DFT results

Q: What does DFT-r2SCAN give for VLuS4 in I4_1/amd (-2% strain applied along the [110] axis)?
A: The cell volume per atom is 23.1 Å³/atom.

Q: What does DFT-PBE give for CdMg5O6 in C2/m?
A: The cell volume per atom is 10.4 Å³/atom.

Q: What does PW91 give for Ag2InGaTe4 in Ama2?
A: The cell volume per atom is 34.2 Å³/atom.

Task: estimate the rSCAN result for AlN in F-43m.
Answer: cell volume per atom 10.4 Å³/atom
Measurements on AlN (P63mc) find a volume of 10.43 Å³/atom (diffraction).

Task: estimate the DFT (LDA) result for MnCdTe2 in P-3m1 (-2% strain applied along the [0001] axis).
Answer: cell volume per atom 23.9 Å³/atom

Task: estimate the SevenNet-l3i5 (machine-learned potential) result for Al3Zr2C4 in P6_3/mmc ((11-20) biaxial strain, ε = +1%).
Answer: cell volume per atom 12.3 Å³/atom

Task: estimate the DFT-PBE result for Ni2PdCo2Fe5 in P4/mmm (-0.75% strain applied along the [001] axis).
Answer: cell volume per atom 12.0 Å³/atom

Q: What does DFT-PBE give for WC-type MoC (-0.5% strain applied along the [0001] axis)?
A: The cell volume per atom is 10.4 Å³/atom.

Task: estimate the PET-OMAD-S (machine-learned potential) result for ZnIn2SnO6 in P-6m2 (at 10 GPa).
Answer: cell volume per atom 12.0 Å³/atom

Q: What does DFT-PBE give for rock-salt YAs?
A: The cell volume per atom is 24.7 Å³/atom.
Experimentally, it has a volume of 24.21 Å³/atom (diffraction).

Task: estimate the MACE-MPA-0 (machine-learned potential) result for Ga5CoY in P4/mmm.
Answer: cell volume per atom 17.5 Å³/atom

Task: estimate the GFN1-xTB (tight binding) result for GeSi5N8 in I-4.
Answer: cell volume per atom 10.6 Å³/atom

Q: What does DFT-PBEsol give for AuCs2F4 in I4/mmm ((001) biaxial strain, ε = +1.2%)?
A: The cell volume per atom is 22.0 Å³/atom.

Task: estimate the CHGNet 0.3.0+D3(BJ) (machine-learned potential) result for tetragonal LaOCl in P4/nmm (+3% biaxial strain in the (001) plane).
Answer: cell volume per atom 19.6 Å³/atom
When unstrained LaOCl (P4/nmm) is measured, the volume is 19.47 Å³/atom (293 K, diffraction).

Task: estimate the rev-vdW-DF2 result for Pb2ScTaO6 in Pmm2.
Answer: cell volume per atom 13.8 Å³/atom

Q: What does DFT-PBE give for Mg2TiGeO6 in R3 (-1.6% biaxial strain in the (0001) plane)?
A: The cell volume per atom is 10.1 Å³/atom.

Task: estimate the MACE-MPA-0 (machine-learned potential) result for corundum-type Ga2O3 (+0.75% strain applied along the [1-100] axis).
Answer: cell volume per atom 10.0 Å³/atom
In experiments on unstrained Ga2O3 (C2/m), the volume is 10.44 Å³/atom (273 K, diffraction).

Q: What does PBE+D3 give for InTe in P6_3/mmc?
A: The cell volume per atom is 36.6 Å³/atom.
Measurements on InTe (Fm-3m) find a volume of 29.22 Å³/atom (diffraction).

Q: What does DFT-PBE give for Zn3SnTe4 in P4/mmm?
A: The cell volume per atom is 26.3 Å³/atom.

Q: What does PET-MAD-S 1.6 (machine-learned potential) give for Ti6IrAu in Pm-3 (-1.5% uniaxial strain along [001])?
A: The cell volume per atom is 16.1 Å³/atom.

Q: What does PBE+D3(BJ) give for InN in P-6m2 (initial space group P-6m2)?
A: The cell volume per atom is 15.8 Å³/atom.
In the lab, InN (P63mc) shows a volume of 15.39 Å³/atom (diffraction).

Q: What does DFT-PBE give for V2PbBaSe6 in P-6m2?
A: The cell volume per atom is 24.7 Å³/atom.

Q: What does Stillinger-Weber (force field) give for Zn4CdS5 in I-4m2?
A: The cell volume per atom is 20.7 Å³/atom.

Task: estimate the DFT (LDA) result for CdZnGe2O6 in R3.
Answer: cell volume per atom 10.4 Å³/atom

Q: What does DFT (LDA) give for PtSnS4 in C2/m ((100) biaxial strain, ε = -2%)?
A: The cell volume per atom is 19.5 Å³/atom.

Q: What does DFT (LDA) give for Hf4ZrN5 in R-3m (at 6 GPa)?
A: The cell volume per atom is 11.0 Å³/atom.

Task: estimate the DFT (LDA) result for cubic ZrSrO3.
Answer: cell volume per atom 13.7 Å³/atom
As measured, ZrSrO3 (Pnma) has a volume of 13.79 Å³/atom (diffraction).

Q: What does PBE+D3(BJ) give for In2CaSi2 in P4mm (+1.5% strain applied along the [001] axis)?
A: The cell volume per atom is 27.6 Å³/atom.

Q: What does Stillinger-Weber (force field) give for HgZn3S2Te2 in P3m1?
A: The cell volume per atom is 25.1 Å³/atom.

Q: What does PBE+D4 give for Ga2PN in P-4m2 (at 8 GPa)?
A: The cell volume per atom is 14.6 Å³/atom.

Q: What does PET-OMat-S (machine-learned potential) give for In2GaAl3N6 in Cm (-0.75% biaxial strain in the (001) plane)?
A: The cell volume per atom is 12.3 Å³/atom.

Q: What does DFT-PBEsol give for TiZrCr2N4 in Pmm2 (+1% strain applied along the [010] axis)?
A: The cell volume per atom is 9.6 Å³/atom.